Simulation summary

formula & space group & case & functional & bulk modulus K [GPa] & expt. \\
\hline
GdReOs & Cmcm, orthorhombic & - & DFT (r2SCAN) & 209 & - \\
PdF2 & Pa-3 & - & DFT (r2SCAN) & 117 & - \\
CeScCo$_4$ & F$\bar{4}$3m, cubic & - & DFT-PBE & 147 & - \\
Ti$_2$B$_2$C & P6$_3$/mmc, hexagonal & - & DFT-PBE & 247 & - \\
Pt$_2$InSbS$_2$ & P2$_1$, monoclinic & - & DFT (r2SCAN) & 121 & - \\
Nb$_5$B$_{12}$ & P6/mmm, hexagonal & - & DFT-PBE & 265 & - \\
Gd$_2$Bi & P4/nmm, tetragonal & - & DFT (r2SCAN) & 55 & - \\
Au$_4$In$_3$Sn$_3$ & P$\bar{6}$m2, hexagonal & - & DFT (r2SCAN) & 77 & - \\
MgRhPdSb & F$\bar{4}$3m, cubic & spin-unpolarized & DFT (r2SCAN) & 133 & - \\
BeAl$_2$O$_4$ & Fd$\bar{3}$m, cubic & - & DFT (r2SCAN) & 226 & BeAl2O4 (Pnma): bulk modulus = 242 GPa (high-pressure X-ray diffraction) \\
CuSiO2F2 & P21/m & - & r2SCAN+rVV10 & 38 & - \\
α2-Ti$_3$Ga & - & - & DFT-PBE & 117 & - \\
NiPtTe$_2$ & R3m, rhombohedral & - & DFT (r2SCAN) & 51 & - \\
Ru$_2$P & Fm$\bar{3}$m, cubic & - & DFT (r2SCAN) & 265 & - \\
PdSn$_4$ & Ccce, orthorhombic & - & DFT-PBE & 56 & bulk modulus = 89 GPa (powder) \\
Tm$_2$CoPa$_4$O$_{14}$ & C2/m, monoclinic & - & r2SCAN+U & 213 & - \\
CeTi$_2$N$_4$ & Cmcm, orthorhombic & - & DFT-PBE & 197 & - \\
CsMoO$_2$N & Pbcm, orthorhombic & - & DFT (r2SCAN) & 22 & - \\
SrCuSeF & P4/nmm & - & r2SCAN+rVV10 & 70 & - \\
YKrCl$_3$ & Pm$\bar{3}$m, cubic & - & r2SCAN+rVV10 & 43 & - \\
ordered Hg$_{0.8}$Cd$_{0.2}$O & Ama2, orthorhombic & - & r2SCAN+rVV10 & 55 & - \\
TaVSi & P-62m & - & DFT (r2SCAN) & 208 & - \\
CaZrN$_2$ & R$\bar{3}$m, rhombohedral & - & DFT (r2SCAN) & 175 & - \\
Be6O3(BO3)2 & C2/c & - & DFT (r2SCAN) & 179 & - \\
YTiGe & P4/nmm, tetragonal & - & DFT (r2SCAN) & 92 & - \\
Pd$_3$Pt$_3$Sn$_2$Ge & P$\bar{6}$2m, hexagonal & - & DFT (r2SCAN) & 170 & - \\
Sr$_2$Be$_3$O$_5$ & P321, trigonal & - & DFT (r2SCAN) & 117 & - \\
La1 Si2 Y1 Zn2 & I$\bar{4}$m2, No. 119 & no spin & DFT (r2SCAN) & 86 & - \\
KYBe4N4 & P4/mcc & - & r2SCAN+rVV10 & 127 & - \\
theta-TaN & P-6m2 & - & DFT (r2SCAN) & 361 & bulk modulus = 351 GPa (powder, in situ high-pressure X-ray diffraction) \\
ZrPtGe & P$\bar{6}$2m, hexagonal & - & DFT (r2SCAN) & 179 & - \\
Li$_7$Pb$_2$ & P$\bar{3}$m1, trigonal & - & DFT (r2SCAN) & 26 & - \\